First-principles data

Q: What does r2SCAN give for Mg2ScO2(BO3) in Pbam?
A: The G is 91 GPa and the Young's modulus E is 230 GPa.

Q: What does r2SCAN give for NdBeB2ON3 in P31c?
A: The G is 116 GPa and the Young's modulus E is 294 GPa.

Q: What does PBEsol give for pseudobrookite magnesium dititanate?
A: The G is 74 GPa and the Young's modulus E is 195 GPa.
As measured, it has a Young's modulus of 250 GPa (298 K).

Q: What does PBEsol give for NbSi2 in Ccce?
A: The G is 141 GPa and the Young's modulus E is 339 GPa.
Experimentally, NbSi2 (P6222) has a shear modulus of 153.2 GPa (single crystal, resonant ultrasound spectroscopy) and a Young's modulus of 362.8 GPa (single crystal, resonant ultrasound spectroscopy).

Task: estimate the r2SCAN result for ordered Ta0.5Nb0.5 in P4/nmm.
Answer: G 46 GPa and Young's modulus E 128 GPa

Q: What does r2SCAN give for La3Y5Al8O24 in Pm?
A: The G is 123 GPa and the Young's modulus E is 306 GPa.

Q: What does r2SCAN+U give for monoclinic lanthanum dititanate?
A: The G is 72 GPa and the Young's modulus E is 185 GPa.

Q: What does r2SCAN+U give for BaY2MnO5 in Pnma?
A: The G is 66 GPa and the Young's modulus E is 169 GPa.

Q: What does r2SCAN give for Zr2Sn in P63/mmc?
A: The G is 59 GPa and the Young's modulus E is 151 GPa.

Q: What does r2SCAN give for LaPrNi8Ru2 in Pmma?
A: The G is 57 GPa and the Young's modulus E is 150 GPa.

Task: estimate the r2SCAN result for V13O14 in P-1.
Answer: G 85 GPa and Young's modulus E 221 GPa

Task: estimate the PBEsol result for Ti3C2As in P63/mmc.
Answer: G 93 GPa and Young's modulus E 242 GPa

Task: estimate the r2SCAN+U result for Cr8PaTiSn7As7O48 in C2.
Answer: G 115 GPa and Young's modulus E 293 GPa

Q: What does r2SCAN+rVV10 give for La3Pt3Bi4 in I-43d?
A: The G is 26 GPa and the Young's modulus E is 70 GPa.

Q: What does r2SCAN give for LuNi4In in F-43m?
A: The G is 65 GPa and the Young's modulus E is 172 GPa.

Task: estimate the r2SCAN result for LiBaMgRuSi in P4/nmm.
Answer: G 24 GPa and Young's modulus E 61 GPa

Q: What does r2SCAN give for BaPaTaO6 in Pna21?
A: The G is 52 GPa and the Young's modulus E is 135 GPa.

Task: estimate the r2SCAN result for Cu3AsSeS3 in Cm.
Answer: G 33 GPa and Young's modulus E 86 GPa

Task: estimate the r2SCAN+rVV10 result for Ba2Bi2O7 in R-3m.
Answer: G 57 GPa and Young's modulus E 146 GPa

Task: estimate the r2SCAN+rVV10 result for LiIn2AsTeSe in P-4m2.
Answer: G 17 GPa and Young's modulus E 45 GPa

Task: estimate the r2SCAN+rVV10 result for LiIn2AlSb2Te2 in P-421m.
Answer: G 18 GPa and Young's modulus E 46 GPa

Task: estimate the r2SCAN result for Zr3Tl2C2 in P-3m1.
Answer: G 55 GPa and Young's modulus E 142 GPa

Q: What does r2SCAN give for Ba4Ir2O9 in P-3m1?
A: The G is 51 GPa and the Young's modulus E is 129 GPa.

Q: What does r2SCAN give for pyrochlore yttrium ruthenate?
A: The G is 97 GPa and the Young's modulus E is 251 GPa.

Task: estimate the r2SCAN+rVV10 result for indium(III) arsenide.
Answer: G 29 GPa and Young's modulus E 74 GPa
As measured, it has a shear modulus of 28 GPa and a Young's modulus of 74 GPa.

Q: What does PBEsol give for Nb5Tl2Te2 in P4/nmm?
A: The G is 24 GPa and the Young's modulus E is 63 GPa.

Q: What does r2SCAN give for rubidium perrhenate in I41/a?
A: The G is 11 GPa and the Young's modulus E is 27 GPa.

Task: estimate the r2SCAN result for GdGa15As16 in I-43m.
Answer: G 37 GPa and Young's modulus E 94 GPa

Task: estimate the r2SCAN+rVV10 result for TlLaTe2 in R-3m.
Answer: G 18 GPa and Young's modulus E 46 GPa

Task: estimate the r2SCAN result for CaCu3Pt3O8 in R3.
Answer: G 55 GPa and Young's modulus E 149 GPa

Q: What does r2SCAN give for SrAcAlTiO6 in P4/nmm?
A: The G is 122 GPa and the Young's modulus E is 301 GPa.

Task: estimate the PBEsol result for Tc3Si in P42/n.
Answer: G 102 GPa and Young's modulus E 274 GPa